Simulation summary

| crystal | symmetry | system | theory | volume [Å³/atom] | experiment |
|---|---|---|---|---|---|
| RuIn3 | P4_2/mnm | +2.4% isotropic strain within the (110) plane | GGA-PBEsol | 22.8 | - |
| Ba2Mg2Al | C2/m | - | LDA | 32.4 | - |
| MgOsO4 | Pnc2 | - | GGA-PBEsol | 10.6 | - |
| NaCl-type scandium monosulfide | - | - | GGA-PBEsol | 17.1 | volume = 17.23 Å³/atom (diffraction) |
| Y3NiGa3Si2 | P-62m | - | HSE06 | 18.6 | - |
| Cd2Zr3O8 | C2/m | - | PET-MAD-S 1.6 (machine-learned potential) | 14.1 | - |
| Sc2N | R-3m | - | LDA | 15.3 | - |
| Ti2TaW5 | C2/m | +1.5% isotropic strain within the (001) plane | GGA-PBEsol | 16.0 | - |
| SnB2ZrS3O3 | P1 | - | r2SCAN+rVV10 | 17.3 | - |
| HgB2C8N8 | P-3m1 | - | rVV10 | 16.6 | - |
| BaAl2O4 (barium monoaluminate) | Ama2 | -1% isotropic strain within the (001) plane | r²SCAN | 14.7 | unstrained BaAl2O4 (P6322): volume = 14.88 Å³/atom (diffraction) |
| GaAl4N2Sb3 | I-4m2 | - | LDA | 18.9 | - |
| KTaF6 (potassium hexafluorotantalate) | Fm-3m | - | PET-MAD-S 1.6+D3(BJ) (machine-learned potential) | 23.2 | - |
| ZrIr2Li | P4/mmm | - | r²SCAN | 15.2 | - |
| D019 MoIr3 | - | -1.2% isotropic strain within the (11-20) plane | GGA-PBEsol | 14.0 | unstrained MoIr3 (P63/mmc): volume = 14.29 Å³/atom (diffraction) |
| HfZrAg2Cu2Al2 | P-4m2 | - | WC | 16.1 | - |
| LaPtAs | P63/mmc | - | r²SCAN | 22.6 | - |
| GaAl3As4 | P-43m | -1.5% biaxial strain in the (001) plane | GFN1-xTB (tight binding) | 21.9 | - |
| GaB2AlN3As | Pm | - | LDA | 10.1 | - |
| BaSnTe | P-6m2 | - | optB86b-vdW | 35.0 | - |
| ZrTaNb2N4 | P4mm | - | r²SCAN | 11.0 | - |
| CaMg2Ag3 | P4/mmm | - | HSE12 | 20.9 | - |
| HfTiZnGa | I-4m2 | - | rev-vdW-DF2 | 16.7 | - |
| Mg4ZnO5 | Immm | at a pressure of 2 GPa | rigid-ion Morse (force field) | 9.3 | - |
| LaCoGa5 | P4/mmm | - | HSE06 | 18.4 | - |
| Zn3AsCl3 | Pm | - | PET-OMAD-S (machine-learned potential) | 25.1 | - |
| PtAu2Zn3 | P4/mmm | - | r2SCAN+SOC | 15.1 | - |
| In3Ga3Sb2AsP3 | Cm | - | PET-MAD-S 1.6 (machine-learned potential) | 26.0 | - |
| WNi6Zn | P4/mmm | +2% biaxial strain in the (001) plane | TM | 11.4 | - |
| CsCl3 | R-3m | - | PET-OMat-S (machine-learned potential) | 35.2 | - |
| Sc2Zr2FeRuCo2 | I4mm | - | GGA-PBEsol | 15.4 | - |
| Ag3Sn4 | R-3m | - | SevenNet-l3i5 (machine-learned potential) | 24.9 | - |